Simulation summary

- Al2PAs [R3m]: LDA lowest optical phonon at the zone centre (negative if imaginary) 85.17 cm⁻¹
- BaAlGe [P-6m2, #187]: PBEsol lowest optical phonon at the zone centre (negative if imaginary) 48.76 cm⁻¹
- ordered Ga1.5Al0.5Se3 [R3, #146]: PBEsol lowest optical phonon at the zone centre (negative if imaginary) 59.24 cm⁻¹
- ordered Sn0.25Si0.25Ge0.5 [I-42d, #122]: PET-MAD-S 1.6 (machine-learned potential) lowest optical phonon at the zone centre (negative if imaginary) 72.29 cm⁻¹
- Pt3Ni5Ge3Si5 [Pm, #6]: SevenNet-l3i5 (machine-learned potential) lowest optical phonon at the zone centre (negative if imaginary) 47.24 cm⁻¹
- spinel Na2MoO4, -1% uniaxial strain along [001]: r2SCAN lowest optical phonon at the zone centre (negative if imaginary) 121.3 cm⁻¹, mean electronic relative permittivity 2.813, long-wavelength refractive index (mean over directions) 1.677, birefringence (extraordinary less ordinary index) -0.006; vs experiment: unstrained Na2MoO4 (Fd-3m): refractive index 1.714 (powder, at 589 nm, grain immersion)
- ScY2AlO6 [R3], on the lattice of ScIn2AlO6: SevenNet-l3i5 (machine-learned potential) lowest optical phonon at the zone centre (negative if imaginary) 160.2 cm⁻¹
- Ba2TiSnO6 [Fm-3m, #225], -2.4% biaxial strain in the (001) plane: rigid-ion Morse (force field) lowest optical phonon at the zone centre (negative if imaginary) 125.4 cm⁻¹
- GaS, freestanding sheet, on the lattice of GaSe: PBEsol lowest optical phonon at the zone centre (negative if imaginary) 62.21 cm⁻¹
- Ge5C3 [P3m1, #156]: GFN1-xTB (tight binding) lowest optical phonon at the zone centre (negative if imaginary) 37.99 cm⁻¹
- hcp Mg, -3.6% biaxial strain in the (11-20) plane: MEAM (force field) lowest optical phonon at the zone centre (negative if imaginary) 138.9 cm⁻¹
- GeSi5 [P2/m, #10], at 1 GPa: GFN1-xTB (tight binding) lowest optical phonon at the zone centre (negative if imaginary) 65.88 cm⁻¹
- K2PdC2 [P-3m1, #164], on the lattice of Rb2PdC2: PBEsol lowest optical phonon at the zone centre (negative if imaginary) 44.46 cm⁻¹
- ordered Ge0.25Si0.75O2 [Immm, #71]: r2SCAN lowest optical phonon at the zone centre (negative if imaginary) 214.8 cm⁻¹
- ordered PbTe0.5S0.5 [R-3m, #166], +3% biaxial strain in the (0001) plane, other dimensions held: PET-OMat-S (machine-learned potential) lowest optical phonon at the zone centre (negative if imaginary) -56.61 cm⁻¹
- ordered AlAs0.5Sb0.5 [P3m1, #156], -3% biaxial strain in the (0001) plane, other dimensions held: PBEsol lowest optical phonon at the zone centre (negative if imaginary) 45.57 cm⁻¹
- InGaP2 [P3m1], +3.6% shear strain between [1-100] and [11-20]: GFN1-xTB (tight binding) lowest optical phonon at the zone centre (negative if imaginary) 53.52 cm⁻¹
- LiMg2Pt [Fm-3m, #225], +2% biaxial strain in the (111) plane, other dimensions held: PET-OMAD-S (machine-learned potential) lowest optical phonon at the zone centre (negative if imaginary) 135.5 cm⁻¹
- Pb2BiTaO6 [P4/mmm, #123]: MACE-MPA-0 (machine-learned potential) lowest optical phonon at the zone centre (negative if imaginary) -248.5 cm⁻¹
- CaHgF4 [Cmmm, #65]: SevenNet-l3i5 (machine-learned potential) lowest optical phonon at the zone centre (negative if imaginary) 25.43 cm⁻¹
- zinc-blende SiGe [F-43m], +1.6% biaxial strain in the (110) plane: PBEsol lowest optical phonon at the zone centre (negative if imaginary) 391.5 cm⁻¹
- TaWCN [Cm, #8]: PET-MAD-S 1.6 (machine-learned potential) lowest optical phonon at the zone centre (negative if imaginary) 167.7 cm⁻¹
- TiW [P21/m, #11], +1% biaxial strain in the (001) plane: PBEsol lowest optical phonon at the zone centre (negative if imaginary) 130.1 cm⁻¹
- 2H-WSe2, +3% shear strain between [1-100] and [0001]: PBE+D3(BJ) lowest optical phonon at the zone centre (negative if imaginary) 23.77 cm⁻¹, mean electronic relative permittivity 13.10, long-wavelength refractive index (mean over directions) 3.619; vs experiment: unstrained WSe2 (P63/mmc): refractive index 4.5